When rhombohedral YOCl is calculated with r²SCAN+D3(BJ)-ATM, the calculated minimum direct band gap is 5.212 eV.
Experiment gives unstrained TiO2 (anatase, I41/amd) a smallest direct gap of 3.98 eV (experiment quoted from earlier work). We ran DFT-HSE06 on TiO2(B) in C2/m (+1% uniaxial strain along [010], other dimensions held) and found that its calculated minimum direct band gap is 4.531 eV.
When ordered Mg$_{0.5}$Cd$_{0.5}$Se in P-4m2 is calculated with CAM-B3LYP, the calculated minimum direct band gap is 4.996 eV.
We ran DFT-HSE06 on Br$_3$CdCl$_3$RbSb in P1, no. 1 (uniaxially strained by +1.6% along [100]) and found that its calculated minimum direct band gap is 3.965 eV.